First-principles data

At the DFT-r2SCAN level, Nb₆MnSn (space group Pm3̄, cubic) shows a real part of the dielectric function at 633 nm of -9.5 and an imaginary part of the dielectric function at 633 nm of 30.
According to r2SCAN+rVV10, UTe4Br5 (space group P-1) has a maximum local spin magnetic moment μ_spin within a sphere of 1.95 μ_B.
According to DFT-r2SCAN, CoNi₂Sb₆ (space group P3̄1m, trigonal) has a ΔHf of -0.12 eV per atom.
At the DFT-r2SCAN level, LiCuZrSeS₂ (space group Cmcm, orthorhombic) shows a volume per atom of 19.2 Å^3/atom.
According to DFT-r2SCAN, YTa₂Fe₉ (space group R3̄m, rhombohedral) has a N(EF) of 0.49 per eV per atom.
According to DFT-r2SCAN, Y₃Co₂Ni₇ (space group R3̄m, rhombohedral) has an ωp of 2.45 eV, a root-mean-square Fermi velocity of 2.21 ×10⁵ m/s, a resistivity–mean free path product (ρλ) of 22.4 ×10⁻¹⁶ Ω m², a minimum plasma energy ħω_p of 2.36 eV, a highest plasma frequency ωp in any direction of 2.63 eV and a ρλ along the most favorable axis of 19.4 ×10⁻¹⁶ Ω m².
According to DFT-r2SCAN, Sc₈C₃OS₄ (space group R3̄m, rhombohedral) has a modulus of elasticity in shear of 98.2 GPa, a Young's modulus of 237 GPa, a Poisson's ratio σ of 0.20, a ρ of 3.76 g/cm^3, a bulk modulus −V(∂P/∂V) of 134 GPa and a universal elastic anisotropy index of 0.04.
According to r2SCAN+U, SrMg₃₀NiO₃₂ (space group P4/mmm, tetragonal) has an electric field gradient Vzz at Sr of -0.036 ×10²¹ V/m², an asymmetry parameter η of the Sr EFG tensor of 0.00, an absolute value of the nuclear quadrupole coupling constant of strontium of 0.268 MHz, a highest ν_NQR(Sr) of 0.045 MHz, an electric field gradient Vzz at Ni of 1.67 ×10²¹ V/m² and an asymmetry parameter η of the Ni EFG tensor of 0.00.
According to DFT-r2SCAN, Ta₂ReBe₂ (space group P4/mbm, tetragonal) has an ωp of 3.90 eV, a root-mean-square Fermi velocity of 5.14 ×10⁵ m/s, a resistivity–mean free path product (ρλ) of 17.4 ×10⁻¹⁶ Ω m², a minimum plasma energy ħω_p of 3.12 eV, a highest plasma frequency ωp in any direction of 5.12 eV and a ρλ along the most favorable axis of 10.3 ×10⁻¹⁶ Ω m².
According to r2SCAN+rVV10, KSb (space group P212121) has a volume per atom of 38.0 Å^3/atom. In the lab, KSb (P21/c) shows a volume of 37.39 Å³/atom (diffraction).
At the DFT-r2SCAN level, PrRhIn (space group P6̄2m, hexagonal) shows an absorption cross section per unit volume of a small sphere in water from 400 to 700 nm of 15 μm²/μm³ and an absorption cross section per unit volume of a small sphere in water from 700 to 1350 nm of 6.5 μm²/μm³.
At the r2SCAN+rVV10 level, CsTlBeBr4 (space group P21/m) shows an electric field gradient Vzz at Cs of 3.20 ×10²¹ V/m², an asymmetry parameter η of the Cs EFG tensor of 0.51, an absolute value of the nuclear quadrupole coupling constant of cesium of 0.266 MHz, a highest ν_NQR(Cs) of 0.055 MHz, an electric field gradient Vzz at Tl of 7.79 ×10²¹ V/m² and an asymmetry parameter η of the Tl EFG tensor of 0.51.
At the r2SCAN+U level, LiFeSi2O6 (space group C2/c) shows an E(VB) − E(VB−1) in the spin channel of the valence-band maximum of 0.00 eV.
According to DFT-r2SCAN, Hf₂S (space group P6₃/mmc, hexagonal) has an ε2^inter(0.5 eV) of 5.1, an ε2^inter(0.75 eV) of 10, an ε2^inter(1 eV) of 14, an ε2^inter(1.25 eV) of 18, an ε2^inter(1.5 eV) of 18 and an ε2^inter(2 eV) of 21.
According to DFT-r2SCAN, ZrPdAg (space group P6₃/mmc, hexagonal) has a calculated VBM–CBM gap of 0.00 eV.
At the r2SCAN+rVV10 level, P₂Se₇ (space group P2₁/c, monoclinic) shows a volume per atom of 28.0 Å^3/atom.
At the r2SCAN shifted to the HSE06 gap level, Na₆Sn₂S₇ (space group C2/c, monoclinic) shows an optical absorption edge at 1 μm⁻¹ (direct transitions only) of 3.30 eV, a calculated absorption edge offset above Eg of 0.09 eV, an optical absorption edge at 10 μm⁻¹ (direct transitions only) of 3.82 eV, a direct absorption coefficient at 589 nm of 0.00 per μm and a maximum theoretical PV efficiency for a 0.5-micrometer-thick absorber (direct absorption only) of 2.3 %.
At the DFT-r2SCAN level, La₃Pd₄Zn₂ (space group C2/m, monoclinic) shows a CIELAB lightness L* of 73, a CIELAB a* (+ red, − green) of 6, a CIELAB b* of 2 and a chroma in the CIE L*a*b* colour space of 7.
According to DFT-r2SCAN, BaLa₃ (space group P4/mmm, tetragonal) has an ωp of 2.41 eV, a root-mean-square Fermi velocity of 3.16 ×10⁵ m/s, a resistivity–mean free path product (ρλ) of 29.0 ×10⁻¹⁶ Ω m², a minimum plasma energy ħω_p of 1.91 eV, a highest plasma frequency ωp in any direction of 2.62 eV and a ρλ along the most favorable axis of 25.6 ×10⁻¹⁶ Ω m².
At the DFT-r2SCAN level, Ta3RuB7 (space group Cmcm) shows a DOS(EF) (with SOC) of 0.21 per eV per atom and a binding energy per atom relative to free atoms (SOC included) of 7.10 eV per atom.
According to r2SCAN+U, Sr₂Mn(BO₃)₂ (space group C2/m, monoclinic) has a mean Bader charge on strontium atoms of 1.64 e, a mean Bader charge on manganese atoms of 1.56 e, a mean Bader charge on boron atoms of 2.39 e and a mean Bader charge on oxygen atoms of -1.60 e.
According to DFT-r2SCAN, Mg4Ag3Au (space group R-3m) has a modulus of elasticity in shear of 33.2 GPa, a Young's modulus of 86.9 GPa, a Poisson's ratio σ of 0.31, a ρ of 7.19 g/cm^3, a bulk modulus −V(∂P/∂V) of 75.9 GPa and a universal elastic anisotropy index of 2.4.
At the DFT-r2SCAN level, Y₅MgRh₄ (space group P4/mmm, tetragonal) shows a spectral width of the hyperbolic regime of 0.00 eV and an average imaginary part of the interband relative permittivity (800–2500 nm) of 33.
At the DFT-r2SCAN level, Y₄PdAg₂Ga (space group R3̄m, rhombohedral) shows a mean Bader charge on yttrium atoms of 1.58 e, a mean Bader charge on palladium atoms of -1.91 e, a mean Bader charge on silver atoms of -1.44 e and a mean Bader charge on gallium atoms of -1.55 e.